DFT results

Task: estimate the PBEsol result for Zr4RhIn (P4/mmm).
Answer: lowest zone-centre optic mode frequency (negative when imaginary) 76.36 cm-1

Task: estimate the HSE06 result for Hg2Cd5S6Se (#44) (+1% uniaxial strain along [100]).
Answer: lowest zone-centre optic mode frequency (negative when imaginary) 24.46 cm-1

Task: estimate the PBEsol result for MgLaSi (#109).
Answer: lowest zone-centre optic mode frequency (negative when imaginary) 79.57 cm-1

Q: What does HSE06 give for Al4AuRh3 (#123)?
A: The average DOS within approximately ±0.2 eV of the Fermi level is 0.191 states/eV per atom.

Task: estimate the DSH result for NaBiS2 (sodium bismuth sulfide) (#141).
Answer: theoretical band gap 1.02 eV
In the lab, NaBiS2 (alloy, Fm-3m) shows a band gap of 1.4 eV (nanostructure, optical absorption).

Q: What does r²SCAN+SOC give for Mg4STe3 (#8)?
A: The cell volume per atom is 30.6 Å³/atom.

Task: estimate the PBEsol+DMFT result for Ru3Mo (#194).
Answer: largest long-lived d-shell local moment in the paramagnetic state 0.112 μB, max. instantaneous d moment 1.775 μB and quasiparticle mass enhancement factor m*/mb 1.169

Task: estimate the PBEsol result for Al3AgTi2 (#166).
Answer: elastic tensor component C13 67.47 GPa, elastic tensor component C33 258.0 GPa, elastic tensor component C44 82.93 GPa, max. atomic spin moment ms 0.254 μB, Hill-averaged Poisson ratio 0.218 and longitudinal wave speed cL in a polycrystal 6.906 km/s